Computed values

TlAsSe3 in P21, neutral Se-on-As antisite, 40-atom cell; DFT-PBEsol; calculated maximum gap around the Fermi energy: 0.281 eV; calculated E_gap (HOMO-LUMO): 0.000 eV
kesterite Cu2ZnGeS4 in I-4, Na substituting for Ge, 1 in 4; DFT-PBEsol; calculated maximum gap around the Fermi energy: 0.471 eV; calculated E_gap (HOMO-LUMO): 0.000 eV; vs measured: undoped Cu2ZnGeS4 (I-4): band gap = 2.11 eV (10 K, optical transmission)
HfSn₃S₃Se₅ in P3m1, neutral V_Se (site 3 of 5), 36-atom cell; HSE06+D3(BJ); calculated maximum gap around the Fermi energy: 0.750 eV; calculated E_gap (HOMO-LUMO): 0.750 eV
InAl₅P₂Sb₄ in Cm, Ga_Al (site 2 of 5), 6.67% Ga; HSEsol; calculated maximum gap around the Fermi energy: 0.862 eV; calculated E_gap (HOMO-LUMO): 0.862 eV